LDA run on γ′-Ni3Al (space group Pm-3m), at 4 GPa (remark: doubtful: the smearing may have much effect on the result) finished: N(E) within ~0.2 eV of EF = 1.118 states/eV per atom, mean magnitude of the group velocity on the Fermi surface = 2.165 10⁵ m/s, largest local magnetic moment (spin contribution) = 0.001 Bohr magnetons; vs measured: Ni3Al (cubic Cu3Au type (L1_2), Pm-3m) at ambient pressure: ordered moment = 0.075 μB (for Ni, magnetisation)
PBE run on CoFe (space group No. 38), -1% uniaxial strain along [001] finished: distance from Fe to its farthest first-shell neighbor = 2.471 angstrom, mean strain normal to the load axis = 0.292 %